Computed values

Within hybrid DFT (HSE06), Au$_\text{Zn}$ in Ba$_2$ZnAs$_2$ (C2/c, No. 15) (site fraction 1/6) (remark: doubtful: the k-mesh, or the interpolation on it, may be too coarse) is found to have a calculated widest DOS gap near the Fermi level E$_F$ of 1.069 eV.
Within DD-r2SCANH, Bi$_\text{Si}$ in ordered Ge$_{1.5}$Si$_{1.5}$N$_4$ (P$\bar{6}$, No. 174) (site fraction 1/6) (remark: doubtful: a missing or small moment may come from starting with too little spin, or none) is found to have a calculated widest DOS gap near the Fermi level E$_F$ of 1.617 eV, a calculated electronic gap between occupied and empty levels of 0.000 eV, a total magnetization of the cell of 0.000 μB and a maximum site-projected spin moment of 0.000 μB.
Neutral Vac$_\text{S}$ (next to 1 Re and 2 Ta) in a sheet of TaMoReS$_6$ (simulation box of 27 atoms) was studied in DFT (r2SCAN), where its calculated widest DOS gap near the Fermi level E$_F$ equals 0.977 eV and its calculated electronic gap between occupied and empty levels equals 0.977 eV.
Sb$_\text{S}$ (site 3 of 3) in Mg$_2$Pb$_2$S$_3$Se (Pm, No. 6) (site fraction 1/12) was studied in hybrid DFT (HSE06), where its calculated widest DOS gap near the Fermi level E$_F$ equals 1.006 eV and its calculated electronic gap between occupied and empty levels equals 0.000 eV.
Cs substituting for Na in KNa2VO4 (I-42m) (1 in 8) was studied in DFT (PBEsol), where its calculated widest DOS gap near the Fermi level E$_F$ equals 3.825 eV and its calculated electronic gap between occupied and empty levels equals 3.825 eV.
Within hybrid DFT (HSE06), neutral Vac$_\text{La}$ in a sheet of LaHI$_2$ (simulation box of 64 atoms) is found to have a calculated widest DOS gap near the Fermi level E$_F$ of 1.898 eV, a calculated electronic gap between occupied and empty levels of 1.508 eV and a total magnetization of the cell of 3 μB.
Neutral H$_\text{i}$ in Sr$_4$BiBr$_5$ (C2/m, No. 12) (simulation box of 30 atoms) was studied in hybrid DFT (HSE06), where its calculated widest DOS gap near the Fermi level E$_F$ equals 1.836 eV and its calculated electronic gap between occupied and empty levels equals 0.000 eV.
Within HSEsol, Bi$_\text{As}$ (6-fold site) in BaAs$_2$O$_6$ (C2/c, No. 15) (site fraction 1/8) is found to have a calculated widest DOS gap near the Fermi level E$_F$ of 3.857 eV and a calculated electronic gap between occupied and empty levels of 3.857 eV.
Te substituting for Mg in Mg2C (Fm-3m) (1 in 32) was studied in hybrid DFT (HSE06), where its calculated widest DOS gap near the Fermi level E$_F$ equals 0.911 eV and its calculated electronic gap between occupied and empty levels equals 0.911 eV.
Within hybrid DFT (HSE06), Nb$_\text{W}$ in a sheet of WO$_2$F$_2$ (25% Nb doping) (remark: doubtful) is found to have a calculated widest DOS gap near the Fermi level E$_F$ of 1.600 eV.
Within DFT (r2SCAN), Hf$_\text{W}$ in hexagonal WO$_3$ (P6/mmm, No. 191) (11.1% Hf doping) is found to have a calculated widest DOS gap near the Fermi level E$_F$ of 0.786 eV and a calculated electronic gap between occupied and empty levels of 0.000 eV. In the lab, WO3 (hexagonal, P6/mmm) shows a band gap of 2.74 eV (nanostructure, UV-vis diffuse reflectance).
Neutral Vac$_\text{U}$ in Cs$_2$UO$_2$Cl$_4$ (C2/m, No. 12) (simulation box of 36 atoms) was studied in DFT (r2SCAN), where its calculated widest DOS gap near the Fermi level E$_F$ equals 0.963 eV and its calculated electronic gap between occupied and empty levels equals 0.670 eV.